Simulation summary

ZrPtAu (I4mm) was studied in r2SCAN+rVV10, where its formation enthalpy equals -0.96 eV/atom.
Within DFT-r2SCAN, TmNiBC (#129) is found to have a formation enthalpy of -0.66 eV/atom.
scandium ruthenium palladium phosphide (ScRu₃Pd₃P₄) (#174) was studied in DFT-r2SCAN, where its formation enthalpy equals -0.72 eV/atom.
Within DFT-r2SCAN, BaMgAg₂ intermetallic (#63) is found to have a formation enthalpy of -0.24 eV/atom.
InGaTeO₆ (#102) was studied in HSE06+D3, where its formation enthalpy equals -1.51 eV/atom.
Within r2SCAN+rVV10, cesium sulfide (Cs₂S₃) (#36) is found to have a formation enthalpy of -1.02 eV/atom.
iridium aluminum silicide (IrAlSi) (#216) was studied in DFT-r2SCAN, where its formation enthalpy equals -0.67 eV/atom.
Within r2SCAN+rVV10, CaAu2 (I4/mmm) is found to have a formation enthalpy of -0.68 eV/atom.
Within DFT-PBE, protactinium boride (PaB₂) (#191) is found to have a formation enthalpy of -0.67 eV/atom.
Within DFT-PBE, KNi2P2 (I4/mmm) is found to have a formation enthalpy of -0.52 eV/atom.
Within DFT-r2SCAN, MnP-type PtGe (Pnma) is found to have a formation enthalpy of -0.47 eV/atom. In experiments on PtGe (Pnma), the formation enthalpy is -91 kJ/mol (by direct synthesis calorimetry).
Au2ICl (Cmme) was studied in r2SCAN+rVV10, where its formation enthalpy equals -0.16 eV/atom.
IrB₃S₃ (#36) was studied in DFT-r2SCAN, where its formation enthalpy equals -0.38 eV/atom.
Within DFT-r2SCAN, strontium bromide (SrBr₂) (#164) is found to have a formation enthalpy of -2.38 eV/atom. When SrBr2 (P4/n) is measured, the formation enthalpy is -171.7 kcal/mol (298 K).
Within DFT-PBE, sodium tantalum nitride (NaTa₃N₅) (#63) is found to have a formation enthalpy of -0.95 eV/atom.
titanium bismuth hydride (Ti₄Bi₂H) (#139) was studied in r2SCAN+rVV10, where its formation enthalpy equals -0.34 eV/atom.
Within DFT-r2SCAN, LaBiUO6 (P3m1) is found to have a formation enthalpy of -2.95 eV/atom.
AcNiAl intermetallic (#189) was studied in DFT-r2SCAN, where its formation enthalpy equals -0.38 eV/atom.
Within DFT-r2SCAN, RhCu₆Au intermetallic (#225) is found to have a formation enthalpy of -0.01 eV/atom.
β-BaCu₄S₃ was studied in DFT-r2SCAN, where its formation enthalpy equals -0.76 eV/atom.
Within DFT-r2SCAN, calcium indium oxide (Ca₃In₂O₆) (#12) is found to have a formation enthalpy of -2.52 eV/atom.
Within r2SCAN+rVV10, NaInGeO4 (Pnma) is found to have a formation enthalpy of -1.97 eV/atom.
Within r2SCAN+rVV10, Cs2SnI2Cl2 (Fmm2) is found to have a formation enthalpy of -1.60 eV/atom.
calcium manganese iridium silicide (Ca₂MnIrSi₂) (#129) was studied in DFT-r2SCAN, where its formation enthalpy equals -0.70 eV/atom.